Calculated properties

Q: What does r²SCAN give for a (001) slab of scheelite-type NaO4I (t_film = 5.9 Å)?
A: The mean NN distance is 1.879 Å, the slab thickness between the outermost nuclei is 4.948 Å and the min. internuclear distance is 1.769 Å.

Q: What does PBE give for a (001) slab of monoclinic GeSiO4 (#4) (t_film = 7.1 Å)?
A: The EA is 5.3 eV.

Task: estimate the r²SCAN result for aluminum on the tin site (next to 6 Se) in a sheet of Sn2Se3S (1-in-12 replacement).
Answer: E_vac − EF 6.5 eV

Q: What does PBE+D3(BJ) give for Si substituting for N (next to 3 Al and 1 In) in InAlN2 (Cm) (under +1% of biaxial strain in the (10-10) plane (on the ordered crystal's own axes), 1 in 16) (remark: doubtful: it includes the strain energy of another functional's geometry)?
A: The substitution energy E_sub is 4.3 eV.

Task: estimate the LDA result for monoclinic In2ScGaZn2O8 (#6).
Answer: electron effective mass m* 0.24 m_0

Q: What does PBE give for orthorhombic In2GaAsSb2 (#44)?
A: The average volume per atom is 32 Å³/atom.

Q: What does WC give for a (11-20) slab of rhombohedral BaPbSSe (#160) (t_film = 6.8 Å)?
A: The ionisation energy is 3.8 eV.

Q: What does LDA give for a (111) thin film of Fe (about 8 Å thick, with silver in place of the outermost iron)?
A: The net magnetization is 2.1 μB/atom.

Task: estimate the PBEsol result for silver on the copper site (next to 9 Al and 3 Cu) in monoclinic Cu3Al5 (#6) (doped with 16.7% silver).
Answer: D(E) averaged from about 0.4 eV below to about 0.4 eV above EF 0.330 states/eV per atom

In experiments on undoped MgCl2 (R-3m), the band gap is 7.5 eV (estimated from Cl K X-ray emission and absorption spectra).
Q: What does r2SCAN+D3(BJ) give for a neutral interstitial lithium atom in CdI2-type MgCl2 (+1% biaxial strain in the (0001) plane, 27-atom supercell)?
A: The calculated maximum gap around the Fermi energy is 5.970 eV and the calculated E_LUMO − E_HOMO is 0.000 eV.

Q: What does r²SCAN give for a (001) slab of orthorhombic CsI3 (#62) (t_film = 5.0 Å)?
A: The surface energy is 0.1 J/m².

Q: What does PET-OMat-S (machine-learned potential) give for magnesium on the tin site (site 4 of 6) in trigonal SiSn (#156) (1-in-18 replacement)?
A: The substitution energy E_sub is 1.0 eV.

Q: What does HSE06@PBE give for a sheet of Pb4S3O?
A: The EA is 2.9 eV.

Q: What does PBEsol give for a (100) slab of monoclinic Fe2Co5 (#12) (t_film = 8.1 Å)?
A: The surface energy is 2.7 J/m².

Q: What does PBE+D3(BJ) give for a sheet of AuBr (P42/ncm) (1 layer)?
A: The heat of formation is -0.1 eV/atom.

Measurements on TaAl (phase not stated) find a formation enthalpy of -19.2 kcal/mol (298 K).
Task: estimate the PET-OMat-S (machine-learned potential) result for orthorhombic TaAl (#65) (remark: doubtful: it relaxed to a cell whose proportions differ from the given one's by over 8%).
Answer: heat of formation -0.2 eV/atom

Q: What does PBE give for monoclinic Ga2PAs (#12)?
A: The min. internuclear distance is 2.226 Å.

Task: estimate the vdW-DF-cx result for a (11-20) slab of hexagonal KCaCO3F (#187) (t_film = 5.2 Å).
Answer: ionisation energy 5.6 eV

In experiments on NaCrSe2 (R-3m), the ordered moment is 2.36 μB (for Cr, powder neutron diffraction).
Q: What does HSE06 give for rhombohedral NaCrSe2 (#166)?
A: The largest on-site spin moment is 3.210 μ_B.

Q: What does LDA give for a 2D form of monoclinic CdMnCl4 (#12) (N = 2 layers)?
A: The ionisation energy is 6.5 eV.

Task: estimate the PBEsol result for a (010) slab of orthorhombic HfTiGe2 (#38) (t_film = 3.8 Å).
Answer: surface energy 1.9 J/m²

Task: estimate the PBE result for Nb substituting for Zr in α-ZrSi (Pnma) (under -0.75% of biaxial strain in the (010) plane, 6.25% Nb).
Answer: a-axis lattice constant 6.965 Å, b 3.802 Å, unit cell dimension c 5.282 Å, mean distance between the dopant and its 7 nearest neighbours 2.745 Å and atomic volume change ΔΩ/Ω0 -0.529 %

Q: What does HSE06 give for Cl substituting for Se (next to 3 Hf) in HfSnSe4 (P-3m1) (1 in 16)?
A: The calculated maximum gap around the Fermi energy is 0.939 eV and the calculated E_LUMO − E_HOMO is 0.000 eV.

Q: What does PBE give for β-Sn3N4 (remark: doubtful: the gap is so narrow that the bands may be inverted)?
A: The directionally averaged hole effective mass (harmonic mean) is 3.129 m_0.